DFT results

Q: What does HSE06@PBE give for rhombohedral GaAlO₃ [R3̄, no. 148] (-1.6% biaxial strain in the (0001) plane)?
A: The calculated minimum direct band gap is 5.888 eV.
Experiment gives GaAlO3 (alloy, R-3c) a band gap of 6.45 eV (film, XPS energy-loss onset).

Q: What does HSE06@PBE give for MgCd5S6 [P3m1]?
A: The calculated minimum direct band gap is 2.317 eV.

Task: estimate the LDA result for B1 aluminum nitride.
Answer: calculated minimum direct band gap 6.059 eV
Experiment gives AlN (F-43m) a smallest direct gap of 5.93 eV (film, spectroscopic ellipsometry).

Q: What does PBE give for rock-salt sodium bromide [Fm3̄m, no. 225] (+1.5% biaxial strain in the (111) plane, other dimensions held)?
A: The calculated minimum direct band gap is 3.962 eV.
Experimentally, unstrained NaBr (NaCl structure, Fm-3m) has a band gap of 7.5 eV.

Task: estimate the HSE06@PBE result for a free-standing 2D crystal of SnSe (tin monoselenide).
Answer: calculated minimum direct band gap 1.115 eV

Task: estimate the HSE06@PBE result for trigonal Ga₂BAl₃N₆ [P31m, no. 157] (+1% biaxial strain in the (0001) plane).
Answer: calculated minimum direct band gap 4.580 eV

Q: What does HSE06 give for cubic AgBr (silver(I) bromide) [Fm3̄m, no. 225] (on the lattice of AgCl)?
A: The calculated minimum direct band gap is 4.438 eV.
Experimentally, unstrained AgBr (phase not stated) has a smallest direct gap of 4.44 eV (4.2 K, exciton peak plus binding energy, optical absorption).

Task: estimate the LDA (VWN) result for orthorhombic SnO (stannous oxide) [Pmn2₁, no. 31].
Answer: calculated minimum direct band gap 2.054 eV
Measurements on SnO (P4/nmm) find a smallest direct gap of 2.27 eV.

Task: estimate the GW (G₀W₀@PBE) result for rhombohedral Zn₂SSe [R3m, no. 160].
Answer: calculated minimum direct band gap 2.608 eV

Q: What does HSE06 give for monoclinic Pb₅Se₄Te [C2/m, no. 12] (at 0.5 GPa)?
A: The calculated minimum direct band gap is 0.898 eV.

Task: estimate the optB88-vdW result for 1T-hafnium diselenide [P3̄m1, no. 164] (+1.5% shear strain between [11-20] and [0001]).
Answer: calculated minimum direct band gap 1.523 eV
Measurements on unstrained HfSe2 (1T, P-3m1) find a smallest direct gap of 2.02 eV (reflectivity).

Task: estimate the r2SCAN result for tetragonal Ba₂InTaO₆ (barium indium tantalate) [P4/mmm, no. 123].
Answer: calculated minimum direct band gap 2.405 eV

Q: What does PBE+D3(BJ) give for trigonal Se (selenium) [P3₁21, no. 152] (+2% uniaxial strain along [0001], other dimensions held)?
A: The calculated minimum direct band gap is 0.306 eV.
When unstrained Se (P3221) is measured, the smallest direct gap is 1.95 eV (at an unstated temperature).

Q: What does LDA give for tetragonal strontium magnesium tungstate (-1.2% biaxial strain in the (001) plane)?
A: The calculated minimum direct band gap is 2.945 eV.
Experimentally, unstrained Sr2MgWO6 (I4/m) has an optical gap of 3.6 eV (onset of absorption, approximate).

Task: estimate the HSE06 result for ScBi2GaO6 [R-3] (-3% biaxial strain in the (0001) plane).
Answer: calculated minimum direct band gap 3.713 eV

Q: What does PBEsol+D3(BJ) give for Sr3O2Se [P-3m1] (on the lattice of Sr3O2S)?
A: The calculated minimum direct band gap is 1.993 eV.

Q: What does TPSS give for rhombohedral Ge₅Se₂Te₃ [R3̄m, no. 166] (at 1 GPa)?
A: The calculated minimum direct band gap is 0.356 eV.

Q: What does PBEsol give for monoclinic HfZrS₂Se₂ [C2, no. 5]?
A: The calculated minimum direct band gap is 1.945 eV.

Task: estimate the AM05 result for tetragonal YAl₄N₅ [I4/mmm, no. 139].
Answer: calculated minimum direct band gap 0.507 eV

Q: What does GW (G₀W₀@PBE) give for tetragonal CsNaS [P4/nmm, no. 129]?
A: The calculated minimum direct band gap is 3.888 eV.

Task: estimate the PBE result for a free-standing 2D crystal of Zr₂P₂ClBr (remark: doubtful: the gap is so narrow that the bands may be crossed or inverted).
Answer: calculated minimum direct band gap 0.840 eV

Task: estimate the PBE result for γ-silver(I) iodide (+3% biaxial strain in the (001) plane, other dimensions held).
Answer: calculated minimum direct band gap 1.322 eV
Experimentally, unstrained AgI (zincblende, F-43m) has a band gap of 2.8 eV.

Q: What does r²SCAN+rVV10 give for alpha-gallium(III) oxide [R3̄c, no. 167] (+1.5% uniaxial strain along [1-100], other dimensions held)?
A: The calculated minimum direct band gap is 3.457 eV.
As measured, unstrained Ga2O3 (α (corundum), R-3c) has a smallest direct gap of 5.3 eV.

Q: What does WC give for wurtzite magnesia [P6₃mc, no. 186] (at 3 GPa)?
A: The calculated minimum direct band gap is 3.404 eV.
Measurements on MgO (magnesia, Fm-3m) at ambient pressure find a band gap of 7.8 eV.